Computed values

In2AlNSb2 (space group P3m1) / HSEsol / density of states within about 0.2 eV of the Fermi level 0.113 states/eV per atom
Ca2Au2PSb (space group P3m1, trigonal) / vdW-DF-cx (remark: doubtful: it includes the strain energy of another functional's geometry) / formation energy -0.81 eV/atom
Rb3CdH5 (space group I4/mcm) / DFT-PBEsol / calculated band gap 2.94 eV
HgZn4Se4Te (space group Imm2, orthorhombic) / PET-MAD-S 1.6 (machine-learned potential) / lowest optical phonon at the zone centre (negative if imaginary) 22.89 cm⁻¹ / mean lattice thermal conductivity at 300 K 2.575 W/(m K) / mean lattice thermal conductivity at 300 K with a single isotope of each element 2.649 W/(m K)
TaNb3As2P2 (space group Cm) / HSE03+SOC / calculated band gap 0.00 eV
tetragonal PtS / DFT (LDA) / volume 17.9 Å³/atom; vs experiment: volume 18.36 Å³/atom (diffraction)
NbRhNi (space group P63/mmc) / DFT-PBEsol / calculated band gap 0.00 eV
Ga3AlP2As2 (space group Fmm2) / DFT-PBEsol / lowest optical phonon at the zone centre (negative if imaginary) 88.49 cm⁻¹